Crystal; Space group; Method; Remark; Formation energy per atom [eV per atom]; expt.
Cd7ZnSeTe7; Pmm2, orthorhombic; HSE06 hybrid DFT; -; -0.60; -
ZnRu2Mo; Fm-3m, cubic; r2SCAN meta-GGA; -; -0.11; -
ZnS; Cmcm, orthorhombic; vdW-DF-C09; -; -0.63; ZnS (F-43m): formation enthalpy -206 kJ/mol (298 K, thermochemical tables)
Bi3Cu3Te5Se; Cm, monoclinic; r2SCAN meta-GGA; -; -0.10; -
Ta2NbZrGe2; P4mm, tetragonal; DFT (PBEsol); -; -0.52; -
Cr2VB4; Immm, orthorhombic; r2SCAN meta-GGA; -; -0.55; -
GaHf4C2Te; P-6m2, hexagonal; DFT (PBEsol); -; -0.84; -
Cd3Hg2Se4Te; Imm2, orthorhombic; r2SCAN meta-GGA; -; -0.51; -
Pt4Co3Fe3; P3m1, trigonal; r2SCAN meta-GGA; -; -0.03; -
LiSrSb; P63/mmc, hexagonal; r2SCAN meta-GGA; -; -1.13; -
Sn2Nb; I4/mmm, tetragonal; AM05; doubtful: it includes the strain energy of another functional's geometry; -0.13; -
GeSn6C; Amm2; MS0; doubtful: it includes the strain energy of another functional's geometry; 0.46; -
In2CoNi2; P3m1, trigonal; r2SCAN meta-GGA; doubtful: it includes the strain energy of another functional's geometry; 0.03; -
C8H24Cl2AgN4O8; P-1, triclinic; PBEsol+D3(BJ); doubtful: it includes the strain energy of another functional's geometry; -0.24; -
SrCaAs4O8; Cm; MACE-MPA-0+D3(BJ) (machine-learned potential); -; -1.98; -
Ni2Ge; P-62m, hexagonal; r2SCAN-L; doubtful: it includes the strain energy of another functional's geometry; -0.24; Ni2Ge (Pnma): formation enthalpy -26.3 kcal/mol, or -0.38 eV/atom (298 K)